Calculations on A15 Nb3Si (space group Pm-3n) (-2.25% biaxial strain in the (001) plane) with DFT-LDA yield a computed electronic band gap of 0.00 eV. As measured, unstrained Nb3Si (Pm-3n) has a band gap of 0 eV (a metal, no gap).
Calculations on PdLaP (space group P63/mmc) with HSE yield a computed electronic band gap of 0.00 eV.
With GGA-PBEsol, we obtain for NbTaC2 (space group P3m1) a computed electronic band gap of 0.00 eV.
With HSE, we obtain for TaW7 (space group C2/m) (-0.8% uniaxial strain along [100]) a computed electronic band gap of 0.00 eV.
With r²SCAN, we obtain for Ba4NiSbO8 (space group Cmmm) a computed electronic band gap of 0.48 eV.
With HSE, we obtain for Cu8Mg (space group I4/mmm) a computed electronic band gap of 0.00 eV.
Calculations on MgCd2Te3 (space group C2) with HSE yield a computed electronic band gap of 1.50 eV.
Calculations on La3ScBiSb3 (space group Amm2) with r²SCAN yield a computed electronic band gap of 0.00 eV.
Calculations on NdLa3Te4Cl4 (space group Fmm2) with B3PW91 yield a computed electronic band gap of 1.44 eV.
Calculations on NiLaBaSbO6 (space group Cm) (under 4 GPa) with GW (G0W0 from HSE06) yield a computed electronic band gap of 4.94 eV.
Calculations on ordered W0.5Mo0.5Se0.75Te1.25 (space group Cm) (under 4 GPa) with B3PW91 yield a computed electronic band gap of 1.42 eV.
Calculations on La2ScTe (space group R-3m) with WC yield a computed electronic band gap of 0.00 eV.